DFT results

compound & symmetry & method & volume [Å³ per atom] & measured \\
\hline
Sr2HfRuO6 & I4/m & PBE & 13.2 & - \\
IrNi3Si4 & Pm & PBEsol & 12.5 & - \\
fluorite CdF₂ & - & PET-OMat-S+D3(BJ) (machine-learned potential) & 13.5 & volume 13.03 Å³/atom (diffraction) \\
TaTi₃N₄ & P3̄m1, #164 & PET-OMat-S (machine-learned potential) & 10.2 & - \\